First-principles data

HSE06 hybrid DFT gives Na3Ag2AuF6 in C2/m, #12 (+0.8% (001) biaxial strain) a calculated band-gap energy of 3.45 eV.

DFT (PBEsol) predicts that HfTiTa4 in F-43m, #216 (lattice parameters set to HfZrTa4 values) has a calculated band-gap energy of 0.00 eV.

rVV10 predicts that P in P2/m (+0.5% uniaxial strain along [010]) has a cell volume per atom of 20.9 Å³/atom. In the lab, unstrained P (Cmce) shows a volume of 19.03 Å³/atom (293 K, diffraction).

MACE-MPA-0 (machine-learned potential) predicts that rhombohedral bismuth ferrite in R3c, #161 (ε_[0001] = -0.5%, uniaxial) has a lowest optical-branch frequency at the BZ center (negative for an imaginary mode) of 82.58 cm-1.

HSE06+D3(BJ) predicts that 1T-tantalum disulfide in P-3m1, #164 (ε_[11-20] = +3.6%, uniaxial) has a DOS within ~0.2 eV of EF of 0.443 states/eV per atom, a Fermi-surface average of vF of 6.098 10⁵ m/s, an energy difference ΔE with respect to the unstrained lattice of 13.22 meV atom⁻¹ and a uniaxial tensile stress (negative in compression) of 6.117 GPa.

r2SCAN meta-GGA predicts that AlRuAs in P4/nmm, #129 has a bulk resistivity at room temperature of 46.0 uOhm cm.

PET-OMat-S (machine-learned potential) predicts that RbCuS in P6_3/mmc, #194 has a G_Hill of 23.39 GPa, a Young's modulus (Voigt–Reuss–Hill average) of 58.62 GPa, an elastic stiffness c11 of 93.83 GPa, an elastic stiffness c12 of 33.21 GPa, an elastic stiffness c13 of 16.74 GPa and an elastic stiffness c33 of 54.22 GPa.

MACE-MPA-0 (machine-learned potential) gives MgZn5S4Se2 in P3m1 a lowest optical-branch frequency at the BZ center (negative for an imaginary mode) of 35.57 cm-1.